Computed values

- α-GeSe [Pnma, orthorhombic], sheet, 1L: HSE06 CBM depth below vacuum 3.19 eV [experimental value: GeSe (Pnma): electron affinity = 4.27 eV (ionisation energy less the band gap)]
- monoclinic HfZrS₄ [P2/m, monoclinic], sheet, 1L: optB88-vdW CBM depth below vacuum 5.64 eV
- HfGeO4 [I-4m2], (100) surface, 3.9 Å film: PBE CBM depth below vacuum 4.73 eV
- (100)-oriented orthorhombic InAl₂P₃ surface [Imm2, orthorhombic], t_film = 5.9 Å: LDA CBM depth below vacuum 5.09 eV
- (100)-oriented orthorhombic GeSi₅ surface [Imm2, orthorhombic], film thickness: 5.8 Å, termination: H: LAK CBM depth below vacuum 3.01 eV
- MoSSe, sheet: PBE (remark: doubtful) CBM depth below vacuum 3.73 eV
- (10-10)-oriented trigonal Li₃LaBi₂ surface [P-3m1, trigonal], t_film = 16.2 Å: r²SCAN CBM depth below vacuum 3.53 eV
- hexagonal SnSSe [P6₃mc, hexagonal], sheet, 4L: HSE06@PBE (remark: doubtful) CBM depth below vacuum 5.75 eV
- (110)-oriented chalcopyrite CuBS₂ surface, t_film = 7.0 Å: PBE CBM depth below vacuum 3.90 eV
- BiSbSeTe2 [R3m], sheet, 1 layer: r2SCAN+D3(BJ) (remark: doubtful) CBM depth below vacuum 4.43 eV
- (010)-oriented orthorhombic Ge₅Si surface [Imm2, orthorhombic], film thickness: 6.0 Å, termination: H: r²SCAN CBM depth below vacuum 3.14 eV
- (110)-oriented cubic C surface [Fd-3m, cubic], film thickness: 8.8 Å, termination: H: PBE0@PBE CBM depth below vacuum 0.54 eV
- (11-20)-oriented rhombohedral MgCdZn₂S₄ surface [R3m, rhombohedral], t_film = 9.8 Å: HSE06 CBM depth below vacuum 3.27 eV
- Cu2WP2Cl2, Nb substituting for W in a sheet, 1 in 4: PBE (remark: doubtful) CBM depth below vacuum 4.22 eV
- Mg2Si [Fm-3m], (110) surface, 6.7 Å film: r²SCAN CBM depth below vacuum 4.02 eV
- (110)-oriented orthorhombic CaSeO₃ surface [Pnma, orthorhombic], t_film = 7.8 Å: PBE CBM depth below vacuum 1.97 eV
- rhombohedral InGaSe₂ [R3m, rhombohedral], sheet, 2L: MS2 (remark: doubtful) CBM depth below vacuum 4.62 eV
- (100)-oriented alpha-LiSiNO surface, t_film = 5.2 Å: PBE CBM depth below vacuum 2.39 eV
- (11-20)-oriented trigonal Cd₂HgS₂Te surface [P3m1, trigonal], t_film = 8.6 Å: r²SCAN CBM depth below vacuum 4.29 eV
- (010)-oriented orthorhombic Mg₂SnS₃ surface [Immm, orthorhombic], t_film = 13.7 Å: optB86b-vdW CBM depth below vacuum 3.40 eV
- alpha-PbO, sheet, 2L: LAK CBM depth below vacuum 1.99 eV
- rhombohedral B₂CSe [R3m, rhombohedral], sheet, 2L: LAK CBM depth below vacuum 3.13 eV
- rhombohedral GeTiO₃ [R-3, rhombohedral], sheet, 1L: HSE06 CBM depth below vacuum 3.47 eV
- (11-20)-oriented trigonal CdMgTe₂ surface [P3m1, trigonal], t_film = 4.6 Å: HSE06@PBE CBM depth below vacuum 3.04 eV